compound & symmetry & system & experimental value & theory & remark & result \\
\hline
Cu2GaBTe4 & I-4 & -1% uniaxial strain along [100] & - & r²SCAN+D4 & - & strain energy per atom 0.493 meV atom⁻¹; longitudinal stress in uniaxial tension (+) or compression (−) -0.643 GPa \\
beta-mercuric sulfide & F-43m & -0.5% uniaxial strain along [001] & HgS (F-43m): optical gap 0.54 eV (film, absorption edge from transmission and reflection) & HSEsol & - & theoretical E_gap 0.33 eV \\
SrLa2SnO6 & R-3 & - & - & LDA & - & hole effective mass m_h* harmonically averaged over directions 1.196 mₑ \\
ZrTaNb2 & Fm-3m & - & - & revTPSS & - & formation energy from the elements 0.07 eV atom⁻¹ \\
V5Ru & Cmmm & +0.75% biaxial strain in the (100) plane & - & PET-OMAD-S (machine-learned potential) & - & wavenumber of the lowest-lying optical phonon at the Brillouin zone centre (negative if imaginary) 206.0 cm^-1 \\
9R-barium ruthenate & - & +5.4% shear strain between [1-100] and [11-20] & - & HSE06 & - & theoretical E_gap 0.00 eV \\
CsKRb2Br4F4 & Amm2 & - & - & LDA & - & V/N 25.1 Å³/atom \\
TiPt2Se6 & P-3m1 & at 4 GPa & - & r²SCAN+D3(BJ) & - & V/N 19.9 Å³/atom \\
CuS & F-43m & - & CuS (P63/mmc): volume 16.96 Å³/atom (295 K, diffraction) & LDA & - & V/N 16.5 Å³/atom \\
Mg5S3Se2 & Cm & +2.4% biaxial strain in the (001) plane, other dimensions held & - & DD-PBE0 & - & theoretical min. direct gap 4.373 eV \\
KGaPH & P3m1 & - & - & HSE06 & - & V/N 20.2 Å³/atom \\
osmium(VIII) oxide & I-42m & at 8 GPa & - & HSE06+D3 & - & theoretical min. direct gap 4.329 eV \\
Hf3TaCN3 & P4/mmm & - & - & r²SCAN & - & D_calc 13.91 g/cm^3; mean nearest-neighbor separation 2.238 angstrom; cell parameter a 3.185 angstrom; unit-cell edge length c 9.064 angstrom; average Ta-site bond length (6 nearest neighbors) 2.258 angstrom \\
Ca2AlTaO6 & Fm-3m & - & - & r²SCAN+D3(BJ) & without LO-TO splitting & highest optical phonon frequency at Γ 937 cm^-1 \\
monosilane & C2/c & at 8 GPa & - & r²SCAN+rVV10 & - & wavenumber of the lowest-lying optical phonon at the Brillouin zone centre (negative if imaginary) 97.79 cm^-1 \\
GaAsSiO & P4/nmm & on the lattice of CrAsSiO & - & HSE06 & - & theoretical E_gap 0.00 eV \\